trigonal TlMgBiBr6 (space group P312) was studied in AM05 (remark: without LO-TO splitting), where its ω_max(Γ) equals 252 cm^-1.

Mo2GaC MAX phase (ε_[1-100] = +2%, uniaxial) was studied in PET-OMat-S (machine-learned potential) (remark: without LO-TO splitting), where its ω_max(Γ) equals 586 cm^-1.

Within SevenNet-0 (machine-learned potential), monoclinic zirconium orthogermanate (ZrGeO4) (space group C2/m) (remark: without LO-TO splitting) is found to have an ω_max(Γ) of 879 cm^-1. Experiment gives ZrGeO4 (I41/a) a highest zone-centre phonon of 802 cm⁻¹ (powder, Raman spectroscopy).

Within DFT (PBEsol), cubic LuCu4In (space group F-43m) (+2.4% equibiaxial strain in (001)) (remark: without LO-TO splitting) is found to have an ω_max(Γ) of 275 cm^-1.

InGa2N2As (space group Imm2) was studied in MACE-MPA-0 (machine-learned potential) (remark: doubtful: it relaxed to a cell whose proportions differ from the given one's by over 8%; without LO-TO splitting), where its ω_max(Γ) equals 447 cm^-1.

Within DFT (PBEsol), SnSi2Ge3 (space group P3m1) (remark: without LO-TO splitting) is found to have an ω_max(Γ) of 433 cm^-1.

tetragonal NiCuAl2 (space group P4/mmm) (constrained to the NiPtAl2 lattice) was studied in DFT (r2SCAN) (remark: without LO-TO splitting), where its ω_max(Γ) equals 323 cm^-1.

Within DFT (PBEsol), Li2Lu2STe3 (space group C2) (remark: without LO-TO splitting) is found to have an ω_max(Γ) of 322 cm^-1.